Calculated properties

FeSi2, (110) film, about 8 Å thick, with Cr for the outermost Fe / DFT-PBEsol (remark: doubtful) / work function 4.19 eV
Co₅Si [P4/mmm], (110) surface, film thickness 7.3 Å / DFT-PBEsol / theoretical band gap 0.00 eV
TiTaMo₂ [Cmcm] / DFT-PBEsol (remark: without LO-TO splitting) / top optical phonon 268 cm-1
V₇Al [Cmmm], v_V⁰ center (next to 2 Al and 6 V), supercell size: 32 atoms, chemical potential limit: Al-rich / DFT-PBEsol / defect formation energy 2.59 eV
Au₂ZnAt₄ [P4̄2m] / DFT-HSE06 / theoretical widest gap near the Fermi level 0.985 eV / theoretical gap between filled and empty levels 0.985 eV
HfZrCS [P3̄m1], Br_S center, substitution level 1/8 / DFT-r2SCAN / lattice constant a 3.410 Å / lattice constant c 12.20 Å / mean distance from the doped site to its 6 nearest neighbours 2.778 Å / change in volume per atom 1.175 %
LiLa₂FeO₆ [R3̄], Ba_La center, substitution level 1/8 / DFT-PBEsol (remark: not the ground state) / net spin moment of the cell 13 μB / largest spin moment on one atom 2.209 μB
Hf₃Si₂ [P4/mbm], Co_Si center, substitution level 1/12 / HSE03 / density of states within about 0.4 eV of the Fermi level 0.583 states/eV per atom
Cd₂Al₈As₇PS₂ [Pm] / PET-OMAD-S (machine-learned potential) / bulk modulus 68 GPa
SrCuInS₃ [P2₁/m], (010) surface, film thickness 7.8 Å / HISS / ionization energy 5.97 eV
ordered RuSi₀.₁₂₅Ge₀.₈₇₅ [R3] / PBE0 (remark: doubtful: it includes the strain energy of another functional's geometry) / energy of mixing from RuSi and RuGe in the P213 structure 5.669 meV/atom
CsCl-type VRu, (110) surface, film thickness 8.4 Å / DFT-PBEsol / surface energy 2.59 J/m2
PbHgSSe [P3m1], Ag_Pb center, substitution level 1/9 / DFT (LDA) (remark: doubtful: it includes the strain energy of another functional's geometry) / substitution energy 1.76 eV
Sr₂GeO₄ [Fddd], (010) surface, film thickness 10.4 Å / DFT-PBEsol / theoretical smallest direct gap 2.775 eV
stannite Cu₂CdSiTe₄ [I4̄2m], Cl_Te center, substitution level 1/16 / revPBE0 / theoretical widest gap near the Fermi level 1.543 eV / theoretical gap between filled and empty levels 1.543 eV / net spin moment of the cell 1 μB / largest spin moment on one atom 0.331 μB
ordered In₄.₅Ga₀.₅Sn [P4/mmm] / DFT-r2SCAN / lattice constant a 4.932 Å / lattice constant c 12.76 Å
ordered ScCo₂Mg₀.₅Zn₀.₅ [Amm2] / DFT-r2SCAN (remark: doubtful: the cells may be in different spin or electronic states, so their differences needn't come from the stated change) / volume 13.4 Å³/atom
BaScTe₃ [C2/m], (001) surface, film thickness 8.1 Å / DFT-HSE06 (remark: doubtful: it includes the strain energy of another functional's geometry) / surface energy 0.39 J/m2
Ag₃In [Pmmn] / DFT-PBEsol / volume 17.7 Å³/atom; vs measured: Ag3In (Pm-3m): volume = 17.79 Å³/atom (diffraction)
Ge₂Si₂C [Imm2] / SevenNet-l3i5 (machine-learned potential) (remark: doubtful: it relaxed to a cell whose proportions differ from the given one's by over 8%; without LO-TO splitting) / top optical phonon 542 cm-1
CaSnN₂ [R3̄m] / DFT-PBEsol / elastic constant C13 72.48 GPa / elastic constant C33 290.7 GPa / elastic constant C44 89.40 GPa / Poisson's ratio (Hill average) 0.236 / longitudinal speed of sound in a polycrystal 6.891 km/s / transverse speed of sound in a polycrystal 4.050 km/s
ordered Cs₁.₅Rb₁.₅Bi [P3m1], (112̄0) surface, film thickness 12.9 Å / DFT-PBEsol / mean distance to the nearest neighbour 3.743 Å / distance between the film's outermost nuclei 10.54 Å / shortest distance between two atoms 3.550 Å
Zn₃Mo₂O₉ [P2₁/m], Sc_Mo center (site 2 of 2), substitution level 1/4 / DFT-PBEsol / net spin moment of the cell 3 μB / largest spin moment on one atom 0.550 μB
RuRh4Pt4, (100) film, about 8 Å thick (on the ordered crystal's own axes) / DFT-HSE06 / density of states within about 0.2 eV of the Fermi level 0.816 states/eV per atom
AgBO₂ [I4̄2d], S_O center, substitution level 1/16 / DFT-PBEsol / substitution energy 1.88 eV
ScBi₃S₆ [R3̄] / DFT (LDA) / elastic constant C13 58.30 GPa / elastic constant C33 74.64 GPa / elastic constant C44 18.98 GPa / Poisson's ratio (Hill average) 0.384
ScPd, (110) film, about 9 Å thick, with Zr for the outermost Sc / DFT-HSE06 / density of states within about 0.2 eV of the Fermi level 0.634 states/eV per atom
HfGe₂BiO₈ [I4̄m2], (100) surface, film thickness 10.2 Å / DFT-r2SCAN / mean distance to the nearest neighbour 1.824 Å / distance between the film's outermost nuclei 9.329 Å / shortest distance between two atoms 1.730 Å
ordered K₀.₅Na₀.₅PbBr₃ [R3], Br_Pb⁰ center (site 2 of 2), 30-site supercell, all Δμ = 0 relative to the elemental phases / DFT-HSE06 (remark: doubtful: it includes the strain energy of another functional's geometry) / defect formation energy 4.43 eV
AgIn₅ [P4/mmm], (110) surface, film thickness 9.2 Å / DFT-PBEsol / surface energy 0.53 J/m2
Ca2Zn3Ga4Al [P-4m2] / DFT-r2SCAN / density of states within about 0.4 eV of the Fermi level 0.272 states/eV per atom
AlB2-type TiB2 [P6/mmm], Cd substituting for Ti, 1 in 8 / HSE12s / density of states within about 0.4 eV of the Fermi level 0.140 states/eV per atom